{"compound": "Co2AsI", "system": "sheet, cell parameters taken from Fe2AsI", "method": "LDA", "remark": "doubtful", "work function [eV]": 4.9}
{"compound": "beta-mercury sulfide", "method": "PBE+D3(BJ)", "volume [Å³/atom]": 26, "experimental value": "volume 25.05 Å³/atom (diffraction)"}
{"compound": "ZnSiO3", "space_group": "R32", "system": "+4.5% uniaxial strain along [11-20]", "method": "PBEsol", "lattice constant a [Å]": 4.888, "lattice constant c [Å]": 12.72, "density [g/cm³]": 5.187, "mean distance to the nearest neighbour [Å]": 1.826, "shortest distance from O to its first shell of neighbours [Å]": 1.749, "longest distance from O to its first shell of neighbours [Å]": 1.974, "experimental value": "unstrained ZnSiO3 (amorphous): density 3.86 g/cm³ (glass)"}
{"compound": "titanium niobium oxide (Ti3NbO8)", "space_group": "P-4m2", "method": "MACE-MPA-0 (machine-learned potential)", "formation energy [eV/atom]": -2.9}
{"compound": "Cd2SSe", "space_group": "R3m", "method": "r2SCAN", "mean electron effective mass [m_e]": 0.11}
{"compound": "Ga4PAs2Sb", "space_group": "Amm2", "method": "PBE", "volume [Å³/atom]": 25}
{"compound": "thorium titanate", "space_group": "C2/c", "system": "-1% strain applied along the [010] axis", "method": "PBEsol", "lowest optical phonon at the zone centre (negative if imaginary) [cm⁻¹]": 84.07, "mean electronic relative permittivity": 5.780, "long-wavelength refractive index (mean over directions)": 2.404}
{"compound": "tungsten molybdenum selenide (W3MoSe8)", "system": "sheet", "method": "PBEsol", "mean distance to the nearest neighbour [Å]": 2.523, "height between the outermost atoms [Å]": 3.345, "lattice constant a [Å]": 6.545, "mean distance from the Se site to its 3 nearest neighbours [Å]": 2.523}